| formula | space group | case | theory | remark | result | observed |
|---|---|---|---|---|---|---|
| PuIr2Si2 | P4/nmm, tetragonal | uniaxial strain ∥ [110]: +0.75% | GGA-PBEsol | not the ground state | volume 16.5 Å³ per atom | - |
| Hf2VS6 | R-3, rhombohedral | biaxially strained by +1.5% in the (0001) plane | rev-vdW-DF2 | - | volume 20.7 Å³ per atom | - |
| SiO2 | Cc, monoclinic | biaxially strained by +1.5% in the (001) plane | r²SCAN | - | computed smallest direct gap 6.263 eV | unstrained SiO2 (P42/mnm): optical gap = 8.75 eV (single crystal, 290 K, optical absorption threshold) |
| EuNiSi3 | I4mm, tetragonal | - | GGA-PBEsol | - | density 6.184 g/cm³; mean distance to the nearest neighbour 2.411 Å; lattice constant a 4.092 Å; lattice constant c 9.457 Å; mean distance from the Si site to its first shell of neighbours 2.268 Å | - |
| Re5Ni | P4/mmm | - | WC | - | density of states within about 0.2 eV of the Fermi level 1.003 states/eV per atom | - |
| In3Sn5 | Pmmm, orthorhombic | - | MS-PBEl | doubtful: it includes the strain energy of another functional's geometry | formation energy 0.02 eV per atom | - |
| CuScBrI3 | P1 | - | r²SCAN+rVV10 | - | formation energy -1.29 eV per atom | - |
| PdTl2F5 | P4/mmm, tetragonal | - | r²SCAN | - | volume 18.9 Å³ per atom | - |
| Ta2V3W | R-3m | +2% biaxial strain in the (11-20) plane, other dimensions held | HISS+SOC | - | density of states within about 0.2 eV of the Fermi level 0.278 states/eV per atom | - |
| Co3AgCu2Au2 | R3m | - | HSE06 | doubtful: it includes the strain energy of another functional's geometry | formation energy 0.03 eV per atom | - |
| Cu2CdGeS4 | Ama2, orthorhombic | - | HSE06 | - | computed band gap 0.00 eV | Cu2CdGeS4 (orthorhombic wurtzite-like, Pmn21): band gap = 2.05 eV (quoted from earlier experiment) |
| C10H10O4Se2 | P-1, triclinic | same cell size and shape as C10H10O4S2 | HSE06+D3 | - | computed band gap 3.71 eV | - |